First-principles data

Task: estimate the LAK result for MgCd₃Se₄ in P-43m, cubic.
Answer: theoretical E_g (direct) 1.762 eV

Task: estimate the evGW@r2SCAN result for NaLa₂AgTe₄ in P2/m, monoclinic.
Answer: theoretical E_g (direct) 2.257 eV

Task: estimate the HISS result for In2Ga2AsP2Sb in P2.
Answer: theoretical E_g (direct) 0.970 eV

Task: estimate the HSE06 result for MoSe₃ in Pnma, orthorhombic.
Answer: theoretical E_g (direct) 0.783 eV

Q: What does HSE06 give for Sr₂AlTaO₆ in Fm-3m, cubic (keeping the Ba₂AlTaO₆ lattice)?
A: The theoretical E_g (direct) is 5.113 eV.

Q: What does HSE06 give for MgSiN₂ in I-42d, tetragonal (keeping the CdSiN₂ lattice)?
A: The theoretical E_g (direct) is 4.844 eV.
Experimentally, MgSiN2 (Pna21) has a smallest direct gap of 6.35 eV (film, optical transmittance).

Q: What does SCAN+rVV10 give for CaMgAsCl in R-3m, rhombohedral?
A: The theoretical E_g (direct) is 2.974 eV.

Task: estimate the DD-PBE0 result for Na₂CdSiS₂Se₂ in Fmm2, orthorhombic.
Answer: theoretical E_g (direct) 3.269 eV

Q: What does RS-DDH give for Ca3NF3 in P21/m?
A: The theoretical E_g (direct) is 4.639 eV.

Task: estimate the DSH result for Li2SnO3 in Cmc21.
Answer: theoretical E_g (direct) 5.355 eV

Q: What does HSE06 give for LuAsO₄ in P2/c, monoclinic (keeping the LuVO₄ lattice)?
A: The theoretical E_g (direct) is 4.632 eV.

Task: estimate the r2SCAN result for In₃Al₄P₃As₄ in R3m, rhombohedral.
Answer: theoretical E_g (direct) 1.394 eV

Q: What does HSE06 give for NaBHfO₄ in I-4, tetragonal?
A: The theoretical E_g (direct) is 5.907 eV and the hole eff. mass (directional harmonic avg.) is 2.987 m₀.

Q: What does mBJ give for Al₆AsSb₅ in Pmm2, orthorhombic?
A: The theoretical E_g (direct) is 1.505 eV.

Task: estimate the HSE06+D3(BJ) result for NaVOCl₄ in C2, monoclinic (keeping the NaTaOCl₄ lattice).
Answer: theoretical E_g (direct) 2.528 eV

Task: estimate the HSE06 result for Cu₃AsSe₄ in I-42m, tetragonal (+1.5% [110]/[001] shear strain) (remark: doubtful).
Answer: theoretical E_g (direct) 0.382 eV
Experimentally, unstrained Cu3AsSe4 (I-42m) has a band gap of 0.88 eV (298 K).